First-principles data

1. CuO (#131): SG4 mean atomic volume 11 Å³ per atom [experimental value: CuO (C2/c): volume = 10.13 Å³/atom (diffraction)]
2. V₅RuGe₂ (#115), -2.4% uniaxial strain along [100]: r2SCAN+SOC mean atomic volume 13 Å³ per atom